* ordered Ge0.25Si0.75O2 (R3m, No. 160): GGA-PBEsol calculated band-gap energy 4.76 eV
* SnWO5 (I4mm, No. 107): MACE-MPA-0 (machine-learned potential) cell volume per atom 19.4 Å³/atom
* ordered Ge0.5Si0.5O2 (I-4, No. 82), under biaxial strain of -2% in the (001) plane: rSCAN calculated min. direct gap 5.383 eV
* NaLiHg (P-6m2, No. 187), at the lattice parameters of NaAuHg: GGA-PBE density of electronic states g(E) within roughly 0.2 eV on either side of the Fermi level 0.484 states/eV per atom, mean magnitude of the group velocity on the Fermi surface 7.109 10⁵ m/s, Voigt–Reuss–Hill shear modulus 8.48 GPa, VRH-averaged elastic modulus E 22.47 GPa, c11 39.97 GPa, c12 17.99 GPa
* NaPF6 (R-3, No. 148): GGA-PBEsol c33 27.78 GPa, c44 16.56 GPa, vL (polycrystal) 2.859 km/s, polycrystalline transverse sound velocity 1.857 km/s, Debye temperature ΘD from the average sound velocity 256.6 K
* Zn2Cl3Br (P3m1): PBE0@PBE calculated band-gap energy 5.24 eV
* Ca4CSeI2 (C2/m, No. 12): GGA-PBE me* 0.53 m_e
* Ti2Si4C5 (R-3m): rVV10 density 3.672 g/cm^3, mean distance to the closest neighbouring atom 1.959 Å, a-axis lattice constant 3.065 Å, cell parameter along the c axis 44.71 Å, mean bond length between the Ti site and its 6 nearest neighbours 2.260 Å
* Zr2NbCN2 (Imm2): PET-MAD-S 1.6 (machine-learned potential) cell volume per atom 12.0 Å³/atom
* GeSi2N4 (Pm, No. 6): GFN1-xTB (tight binding) calculated min. direct gap 4.174 eV
* ZrTi3Si4 (Cc): PET-MAD-S 1.6 (machine-learned potential) lowest q = 0 optical phonon frequency ν_opt (minus sign if imaginary) 154.1 cm⁻¹
* CdCo2SnO6 (R3, No. 146): PET-OMat-S (machine-learned potential) lowest q = 0 optical phonon frequency ν_opt (minus sign if imaginary) 102.6 cm⁻¹
* ordered PtS0.75Se1.25 (P3m1, No. 156), under biaxial strain of +2.4% in the (0001) plane: rev-vdW-DF2 cell volume per atom 19.8 Å³/atom
* MnFe2Co (P2/m, No. 10), under biaxial strain of +2% in the (001) plane: PET-OMat-S (machine-learned potential) cell volume per atom 11.6 Å³/atom
* HfZrSi2O8 (I-4m2, No. 119): GGA-PBE a-axis lattice constant 6.649 Å, cell parameter along the c axis 6.018 Å, density 5.666 g/cm^3, mean distance to the closest neighbouring atom 1.723 Å
* smithsonite (ZnCO3) (R-3c), -3% biaxial strain in the (10-10) plane: GGA-PBE cell volume per atom 9.4 Å³/atom; vs experimental value: unstrained ZnCO3 (R-3c): volume = 9.39 Å³/atom (diffraction)